Computed values

Compound & Symmetry & Functional & Result & experiment \\
\hline
Sn$_{2}$In$_{6}$Ba & P4/mmm, No. 123 & r2SCAN & number of electrons in occupied 5s states per Sn atom 1.5; normalized first moment of the occupied Sn 5s projected density of states about E$_{F}$ -7.08 eV; number of electrons in occupied 5p states per Sn atom 3.0; normalized first moment of the occupied Sn 5p projected density of states about E$_{F}$ -2.53 eV & - \\
RuTa$_{2}$P$_{6}$O$_{21}$ & P2$_{1}$/c, No. 14 & r2SCAN & main component V$_{zz}$ of the EFG tensor at Ru 3.50 ×10²¹ V/m²; EFG asymmetry (Ru) 0.49; absolute value of the nuclear quadrupole coupling constant of ruthenium 38.9 MHz; max. NQR freq. (Ru) 11.2 MHz; main component V$_{zz}$ of the EFG tensor at Ta -4.92 ×10²¹ V/m²; EFG asymmetry (Ta) 0.88 & - \\
3R-molybdenum sulfide selenide & - & r2SCAN & r²SCAN bandgap excluding SOC 0.95 eV & MoSeS (Janus 1H monolayer, P3m1): optical gap = 1.75 eV (monolayer, 77 K, photoluminescence) \\
Y$_{3}$SeS$_{2}$ & P$\bar{3}$m1, No. 164 & r2SCAN & C$_{abs}$/V of a small sphere in water (400–700 nm) 62 μm²/μm³; C$_{abs}$/V of a small sphere in water (700–1350 nm) 3.3 μm²/μm³ & - \\